Simulation summary

Li2BaMgAsPO8 [P3]
functional: PBEsol
volume per atom: 11.6 Å³ per atom

AlCrMnSb [#4]
functional: PET-OMat-S (machine-learned potential)
volume per atom: 15.7 Å³ per atom

La4O12SiZr2 [#148]
functional: MACE-MPA-0 (machine-learned potential)
volume per atom: 13.0 Å³ per atom

rock-salt BrNa [#225]
functional: PET-MAD-S 1.6 (machine-learned potential)
volume per atom: 26.3 Å³ per atom
measured: volume 26.64 Å³/atom (diffraction)

TiIrSi2 [Pmc21]
functional: PBE
volume per atom: 14.3 Å³ per atom

InN2Sc [#123]
functional: PBEsol
volume per atom: 11.9 Å³ per atom

CoFeNi2 [#99]
functional: MEAM (force field)
volume per atom: 11.2 Å³ per atom

In2NP5Sc3Y [#12]
functional: MACE-MPA-0 (machine-learned potential)
volume per atom: 19.1 Å³ per atom

Cl6Cs2LiSb [#123]
functional: PBEsol
volume per atom: 28.5 Å³ per atom

MnP-type NiSi
functional: PBE
volume per atom: 12.3 Å³ per atom
measured: volume 12.09 Å³/atom (diffraction)

HfO2 [Pbca]
functional: PBE
volume per atom: 11.7 Å³ per atom
measured: volume 11.04 Å³/atom (diffraction)

C38-type AlGeMn
functional: PBE
volume per atom: 14.9 Å³ per atom
measured: volume 15.15 Å³/atom (diffraction)

CdZn4Se5 [Cm]
functional: PBEsol
volume per atom: 23.4 Å³ per atom

TiW [#11]
functional: PBEsol
volume per atom: 15.7 Å³ per atom

Ge2Si [#119]
functional: PBE
volume per atom: 22.7 Å³ per atom

Al2AsGa4P5 [#1]
functional: r2SCAN
volume per atom: 20.7 Å³ per atom

MgZn4S5 [R3m]
functional: PET-OMat-S (machine-learned potential)
volume per atom: 20.8 Å³ per atom

Cd2GeS8SiZn2 [#12]
functional: PET-MAD-S 1.6+D3(BJ) (machine-learned potential)
volume per atom: 19.5 Å³ per atom

CdPb3Te4 [#12]
functional: PET-OMat-S (machine-learned potential)
volume per atom: 33.7 Å³ per atom

C3NbTa2 [#69]
functional: PBE
volume per atom: 11.2 Å³ per atom

LiAsSe2 [C2/m]
functional: MACE-MPA-0 (machine-learned potential)
volume per atom: 23.4 Å³ per atom
measured: LiAsSe2 (Cc): volume 21.74 Å³/atom (100 K, diffraction)

Al2CdO3S [#166]
functional: MACE-MPA-0 (machine-learned potential)
volume per atom: 12.5 Å³ per atom

wolframite-type O4WZn
functional: PBEsol
volume per atom: 11.0 Å³ per atom
measured: volume 11.07 Å³/atom (293 K, diffraction)

BiSbSeTe2 [C2/m]
functional: PET-OMAD-S+D3(BJ) (machine-learned potential)
volume per atom: 28.9 Å³ per atom